compound	space group	case	functional	remark	computed electronic band gap [eV]	measured
In$_4$P$_4$SeZn	R3m	-	PBEsol	-	0.51	-
In3Ga3SSe5	Cm	+1.5% biaxial strain in the (001) plane	r2SCAN	-	1.14	-
LaLi$_3$Sb$_2$	P-3m1	-	r2SCANh	-	0.67	-
AlGaN$_4$Sc$_2$	I-4	-	M11	-	8.89	-
BaRhSi$_3$	I4mm	-	HISS+SOC	-	0.00	-
B$_4$Ir$_4$LaLuN$_2$	Cmmm	-	HISS	-	0.00	-
AgInMgSn	P3m1	using the MgPdInSn cell parameters	HSE06	-	0.00	-
Cs2HgClBr3	Immm	+1% biaxial strain in the (100) plane	DD-r2SCANH	-	3.39	-
CaCu$_2$PSi	I4mm	-	PBEsol	-	0.00	-
As$_2$HgLi$_2$Mg	P-4m2	-	LDA	doubtful: the gap is so narrow that the bands may be crossed or inverted	0.14	-
Al$_3$Hf$_2$Ir$_3$Mg$_3$Zr	Imm2	-	PBE0	-	2.16	-
zinc monoselenide	-	-	evGW0@PBEsol	-	2.52	band gap 2.6 eV (0 K)
iron tetraboride	Immm	-	HSE06	-	0.00	FeB4 (Pnnm): band gap 0 eV (a metal, no gap)
C15 Cr$_2$Zr	-	-	WC	-	0.00	-
Ba$_4$Po$_3$Te	Pm-3m	-	r2SCAN	-	1.86	-
MoNbSeTe$_3$	P3m1	-	sX-LDA	-	0.00	-